Simulation summary

Within r²SCAN, trigonal Cd3Zn3Se5Te (space group P3m1, trigonal) ((0001)-plane biaxial strain: -0.8%) is found to have a me* of 0.11 mₑ.
orthorhombic Fe5Co6Ga (space group Immm, orthorhombic) was studied in HSE06, where its magnetization M equals 2.08 Bohr magnetons per atom.
Within HSE06, monoclinic Zn7Al3 (space group C2/m, monoclinic) is found to have a calculated band-gap energy of 0.00 eV.
orthorhombic TaW3Cu2 (space group Cmmm, orthorhombic) was studied in HISS, where its average DOS within approximately ±0.2 eV of the Fermi level equals 0.533 states/eV per atom.
Mo4VCo5 (space group P4/mmm) (on the lattice of Nb4VCo5) was studied in PBEsol, where its average DOS within approximately ±0.2 eV of the Fermi level equals 0.981 states/eV per atom and its spin polarization ratio near the Fermi energy equals 20.51 %.
Si2BGe (space group C2/m) was studied in BLYP (remark: doubtful: a label or description may not fit the structure that was computed), where its calculated band-gap energy equals 0.00 eV.
tetragonal Ni7GaAs2 (space group I4/mmm, tetragonal) was studied in MACE-MPA-0 (machine-learned potential), where its lowest q = 0 optical phonon frequency ν_opt (minus sign if imaginary) equals 99.27 cm⁻¹.
triclinic C4H5N3O2 (space group P1, triclinic) (at 2 GPa) was studied in PBEsol+D3(BJ), where its hole conductivity effective mass (directional harmonic mean) equals 1.575 mₑ.
tetragonal MgTiO3 (space group I4/m, tetragonal) was studied in SevenNet-0 (machine-learned potential) (remark: without LO-TO splitting), where its maximum zone-center phonon frequency (no LO-TO splitting) equals 830 cm⁻¹. Experiment gives MgTiO3 (R-3) a highest zone-centre phonon of 714 cm⁻¹ (powder, 293 K, Raman spectroscopy).
monoclinic ordered SnSe0.25S0.75 (space group Pm, monoclinic) ((010)-plane biaxial strain: -3.6%) was studied in PET-MAD-S 1.6 (machine-learned potential), where its V/N equals 24.6 A^3/atom.
rhombohedral Pb4ZnS4Se (space group R3m, rhombohedral) was studied in r²SCAN, where its ΔEf equals -0.53 eV per atom.
tetragonal FePd4Ni4 (space group I4/mmm, tetragonal) ((110)-plane biaxial strain: +3%) was studied in AM05, where its average DOS within approximately ±0.2 eV of the Fermi level equals 1.143 states/eV per atom, its spin polarization ratio near the Fermi energy equals -71.95 % and its highest spin moment of any atom equals 3.119 Bohr magnetons.
tetragonal Pt2NiAl3 (space group P-4m2, tetragonal) (at 8 GPa) was studied in v2-sregTM, where its calculated band-gap energy equals 0.00 eV.
trigonal HgB2C8N8 (space group P-3m1, trigonal) (at 0.5 GPa) was studied in r²SCAN+rVV10, where its calculated band-gap energy equals 5.03 eV.
Within r²SCAN, tetragonal Fe4CoNi15 (space group P4/mmm, tetragonal) (at 12 GPa) (remark: doubtful) is found to have a unit-cell edge length c of 17.28 Å and a shortest bond length from Ni to its first coordination sphere of 2.437 Å.
trigonal PbZn3SSe3 (space group P3m1, trigonal) (cell parameters taken from PbCd3SSe3) was studied in PBEsol, where its calculated band-gap energy equals 0.91 eV.